Simulation summary

GFN1-xTB (tight binding) predicts that hexagonal NbMoSe4 (P-6m2) (under biaxial strain of -3.6% in the (0001) plane) (remark: doubtful: it relaxed to a cell whose proportions differ from the given one's by over 8%) has a cell volume per atom of 17.7 Å³/atom.
SevenNet-0 (machine-learned potential) predicts that orthorhombic PbCrO4 has a cell volume per atom of 16.2 Å³/atom. When it is measured, the volume is 14.40 Å³/atom (diffraction).